At the DFT (PBE) level, kieserite-type MgH2SeO5 (-1.5% uniaxial strain parallel to [010]) shows a distance from selenium to the furthest atom in its first coordination sphere of 1.683 Å and an average strain perpendicular to the loading direction of 0.457 %.
At the DFT (PBEsol) level, Hf5Zr2C7 [I4/mmm] (-1% biaxial strain in the (001) plane) shows a D(E) averaged from about 0.4 eV below to about 0.4 eV above EF of 0.150 states/eV per atom, an energy relative to the unstrained structure of 4.879 meV atom⁻¹ and a mean in-plane normal stress in the tension-positive convention of -6.338 GPa.
According to r2SCAN meta-GGA, molybdenum dioxide [Fm-3m] has a largest atomic spin magnetic moment of 1.308 Bohr magnetons.
At the DFT (PBE) level, hafnium carbide [P63mc] (biaxial ε∥ = -0.5%, (0001) plane) (remark: without LO-TO splitting) shows an ω_max(Γ) of 657 cm^-1.
According to PBE0@PBE, Rb4HCl3 [P4/mmm] (biaxial ε∥ = -1.5%, (100) plane) has a computed energy band gap of 5.1 eV.
At the rigid-ion Morse (force field) level, 2H-copper scandium oxide [P63/mmc] shows a mean atomic volume of 13 Å^3/atom. In experiments on it, the volume is 12.79 Å³/atom (300 K, diffraction).
At the DFT (PBEsol) level, Al2InGaO6 [R3] (remark: doubtful) shows an orientationally averaged effective hole mass (harmonic average) of 1.924 m_e.
At the RPBE level, a sheet of MoS2 (+3% uniaxial strain along a shortest lattice vector) shows an orientationally averaged effective hole mass (harmonic average) of 2.095 m_e, an energy relative to the unstrained structure of 9.010 meV atom⁻¹ and a uniaxial stress (tension positive) of 3.136 N/m.
According to DFT (PBEsol), LiIrF6 [R-3] has a ρ of 5.147 g cm⁻³, a mean nearest-neighbor separation of 1.913 Å, a cell length c of 13.56 Å and an average of the 6 shortest interatomic distances from the Ir site of 1.899 Å. In experiments on it, a = 5.061, c = 13.626 Å (299 K, synchrotron powder XRD).
At the GFN1-xTB (tight binding) level, WNbS2Se2 [P3m1] (biaxial ε∥ = +1.5%, (0001) plane) shows a computed energy band gap of 0.0 eV.
According to DFT (PBE), Pt2PdRuGe2Si2 [Pm] (remark: doubtful: it includes the strain energy of another functional's geometry) has an E_f of -0.5 eV atom⁻¹.
According to Stillinger-Weber (force field), wurtzite zinc telluride has a mean atomic volume of 28 Å^3/atom. In the lab, ZnTe (P63mc) shows a volume of 27.59 Å³/atom (diffraction).
According to WC, TmNiP [F-43m] (remark: doubtful: the run may have ended in a false, metastable or unconverged electronic or spin state) has a D(E) averaged from about 0.2 eV below to about 0.2 eV above EF of 4.474 states/eV per atom, a Fermi velocity averaged over the Fermi surface of 0.426 10⁵ m/s, a spin polarisation near the Fermi level of -94.06 % and a largest atomic spin magnetic moment of 1.585 Bohr magnetons.
According to HSE06 hybrid DFT, HfRuTi2O8 [P422] (remark: doubtful: the step to a band edge, which was taken from another method's bands, may not hold here) has a computed direct band gap of 2.164 eV.
According to DFT (PBE), RuNiGeSi [P21/m] (biaxial ε∥ = +4.5%, (010) plane) has a mean atomic volume of 14 Å^3/atom.
According to PET-OMAD-S (machine-learned potential), InGaAl2Sb4 [Pm] has a lowest zone-center optical phonon frequency (negative if imaginary) of 37.57 cm^-1.
At the vdW-DF-C09 level, trigonal Te [P3121] (at 1.5 GPa) shows a lowest zone-center optical phonon frequency (negative if imaginary) of 76.63 cm^-1.
At the PBE+U level, ZnCo2Mn2O8 [C2] shows a largest atomic spin magnetic moment of 3.780 Bohr magnetons.
At the DFT (PBE) level, HfZrW2P4 [Pmm2] (remark: doubtful) shows a D(E) averaged from about 0.2 eV below to about 0.2 eV above EF of 0.157 states/eV per atom.
At the DFT-LDA level, Sc2GaAl2N5 [Imm2] shows a mean atomic volume of 12 Å^3/atom.
At the DFT (PBEsol) level, ScTaB4 [Pmmm] (remark: doubtful: it includes the strain energy of another functional's geometry) shows an E_f of -1.0 eV atom⁻¹.
According to r2SCAN meta-GGA, HgPtAs [P4/nmm] (at 1.5 GPa) has a mean atomic volume of 19 Å^3/atom.
According to PET-MAD-S 1.6 (machine-learned potential), Mg3F2Br4 [I4/mmm] (biaxial ε∥ = +1.2%, (001) plane) has a mean atomic volume of 26 Å^3/atom.
According to DFT (PBEsol), Sn2MgIn [Fm-3m] (remark: doubtful: it includes the strain energy of another functional's geometry) has an E_f of 0.0 eV atom⁻¹.
According to r2SCAN meta-GGA, HgP4 [P41212] has an orientationally averaged effective hole mass (harmonic average) of 0.993 m_e.
According to MACE-MPA-0 (machine-learned potential), Ca4SeTe3 [P-4m2] has an E_f of -1.5 eV atom⁻¹.
At the HSE06@PBE level, Ga2PAs [P3m1] (P3m1-ordered, unlike-pair fraction 17%) shows a computed energy band gap of 1.7 eV. In experiments on GaP0.5As0.5 (alloy, F-43m), the band gap is 2.05 eV.
At the DFT (PBEsol) level, WMoN2 [P-3m1] shows a D(E) averaged from about 0.2 eV below to about 0.2 eV above EF of 0.430 states/eV per atom and a Fermi velocity averaged over the Fermi surface of 7.470 10⁵ m/s.
At the EAM (force field) level, AlCu [P4/mmm] (-2.25% uniaxial strain parallel to [110]) (remark: doubtful: it relaxed to a cell whose proportions differ from the given one's by over 8%; without LO-TO splitting) shows an ω_max(Γ) of 320 cm^-1.
According to DFT (PBEsol), Cd5HgS6 [Cm] (biaxially strained by +1.5% in the (001) plane, cell otherwise fixed) has a computed direct band gap of 0.589 eV.
At the HSE06@PBE level, TaNbN2 [Imm2] (biaxial ε∥ = +3%, (001) plane) shows a computed direct band gap of 0.981 eV.
According to DFT-LDA, Zr3S4Se2 [P3m1] has an E_f of -1.7 eV atom⁻¹.